Sc$_{2}$AgCuS$_{4}$ in No. 82, 1 + 1 superlattice by TASK => calculated band gap 1.9 eV
hübnerite (manganese tungstate) by HSE06+BSE (remark: not the ground state) => binding energy E$_{b}$ of the lowest-energy direct exciton 0.412 eV, 589 nm refractive index with excitonic contributions included 2.433; vs experiment: refractive index = 2.22 (huebnerite, at 589 nm)
Ir$_{2}$SiGeP$_{2}$ in No. 6, 2 + 2 superlattice by DFT (PBEsol) => ΔH$_{f}$ -0.6 eV per atom
Ba2Mg4CoPt in Amm2, 1 + 1 superlattice by HSE06 hybrid DFT => calculated band gap 0.0 eV
Ta4W2TiAl in P4/mmm, 1 + 1 superlattice by r²SCAN+SOC => volume per atom 17 Å³ per atom
Hf2Ta2WRu in Pmm2, 2 + 2 superlattice by DFT (PBEsol) => average DOS within approximately ±0.4 eV of the Fermi level 0.910 states/eV per atom
Lu2H2ClI3 in P3m1 by HSE06+D3 => harmonic average of the effective mass of holes over crystal directions 1.017 m_0
Heusler AlCo$_{2}$Nb in No. 225 by DFT (PBEsol) => average DOS within approximately ±0.4 eV of the Fermi level 0.527 states/eV per atom, spin polarization near E$_{F}$ 13.24 %, largest local magnetic moment (spin contribution) 0.992 μ_B, spin-orbit-induced magnetic anisotropy energy (positive for an easy axis) 0.000 meV/atom, magnetocrystalline anisotropy energy density (positive for an easy axis) 0.000 MJ/m³, orbital moment of the most magnetic element 0.034 μ_B; vs experiment: ordered moment = 0.67 μB (for Co)
Ca2MgBeSb2H2 in P3m1, 2 + 2 superlattice by GLLB-SC => calculated band gap 1.7 eV
Cu$_{2}$CaBaAsSb in No. 51, 1 + 1 superlattice by PET-OMat-S (machine-learned potential) => shear modulus (VRH average) 30.21 GPa, isotropic Young's modulus in the Voigt–Reuss–Hill (VRH) scheme 75.55 GPa, highest Γ-point phonon frequency of the simulation cell 227.0 1/cm, VRH Poisson's ratio 0.250, longitudinal acoustic velocity (polycrystalline average) 4.058 km s⁻¹, aggregate shear-wave velocity V$_{S}$ 2.342 km s⁻¹
LaCsS$_{2}$ in No. 166 by DFT-LDA => calculated band gap 2.3 eV
Al$_{2}$Co$_{2}$Ti in No. 160 by r2SCAN meta-GGA (remark: doubtful: it includes the strain energy of another functional's geometry) => ΔH$_{f}$ -0.1 eV per atom
NbNiGe in Pnma by PET-OMat-S (machine-learned potential) => ΔH$_{f}$ -0.5 eV per atom
GaNi$_{4}$Sr$_{2}$Ge in No. 25, 1 + 1 superlattice by r2SCAN meta-GGA => Ga–neighbour distance averaged over the 6 closest atoms 2.404 Å
MnRb$_{2}$Br$_{2}$Cl$_{2}$ in No. 35, 2 + 2 superlattice by DFT (PBEsol) (remark: not the ground state; doubtful) => harmonic average of the effective mass of holes over crystal directions 0.520 m_0
NaInAs in C2/m by SevenNet-0 (machine-learned potential) => volume per atom 28 Å³ per atom
Ga$_{2}$Ag$_{3}$Cu$_{3}$Ca$_{4}$ in No. 166, 2 + 2 superlattice by r²SCAN+SOC (remark: doubtful: it includes the strain energy of another functional's geometry) => ΔH$_{f}$ -0.3 eV per atom
AlCdZnRh$_{4}$Ti in No. 99, 2 + 2 superlattice by PET-MAD-S 1.6 (machine-learned potential) => ΔH$_{f}$ -0.7 eV per atom
GaInZn$_{2}$Ag$_{2}$ in No. 6 by DFT (PBEsol) => ΔH$_{f}$ 0.0 eV per atom
BaSrAg4Al2 in Amm2, 1 + 1 superlattice by PET-OMat-S (machine-learned potential) => Debye temperature (elastic) 156.7 K
AlLaSe$_{2}$ in No. 6 by PET-OMAD-S (machine-learned potential) => Debye temperature (elastic) 265.0 K
orthorhombic chromium monoboride by PET-OMat-S (machine-learned potential) => volume per atom 8 Å³ per atom; vs experiment: volume = 8.55 Å³/atom (diffraction)
IrAl5 in P4/mmm by HSE06 hybrid DFT => calculated band gap 0.0 eV
B2AsP in P-4m2, 4 + 4 superlattice by DFT (PBEsol) => volume per atom 13 Å³ per atom
In3GaTeSeS2 in Pm, monoclinic, 1/1 superlattice by r2SCAN meta-GGA => average electron effective mass 0.36 m_0
KYbSe2 in P63/mmc by revTPSS => harmonic average of the effective mass of holes over crystal directions 0.483 m_0
PdNiCaGeSi in No. 129, 1 + 1 superlattice by r2SCAN meta-GGA => mass density 6.124 g/cm3, ⟨d$_{NN}$⟩ 2.508 Å, lattice parameter a 4.131 Å, c-axis length 9.724 Å, Ni–neighbour distance averaged over the 4 closest atoms 2.375 Å, Pd–neighbour distance averaged over the 4 closest atoms 2.468 Å
V2CSn MAX phase in P63/mmc by HSE06 hybrid DFT (remark: doubtful: it includes the strain energy of another functional's geometry) => ΔH$_{f}$ -0.4 eV per atom
CaRhO in P42/mmc by LAK => average DOS within approximately ±0.4 eV of the Fermi level 0.640 states/eV per atom
TbCsS$_{2}$ in No. 166 by B1WC => magnetic moment 1.5 μB/atom
Ag2BrI, sheet, two layers, turned 180°, I over a hollow by DFT-LDA (remark: doubtful) => E$_{vac}$ − E$_{VBM}$ 6.2 eV
RhMn$_{3}$Ti$_{2}$Zr$_{2}$ in No. 99, 2 + 2 superlattice by r2SCAN meta-GGA (remark: doubtful) => mass density 6.854 g/cm3, ⟨d$_{NN}$⟩ 2.751 Å, lattice parameter a 3.122 Å, c-axis length 13.57 Å, Ti–neighbour distance averaged over the 14 closest atoms 2.872 Å, Zr–neighbour distance averaged over the 14 closest atoms 3.068 Å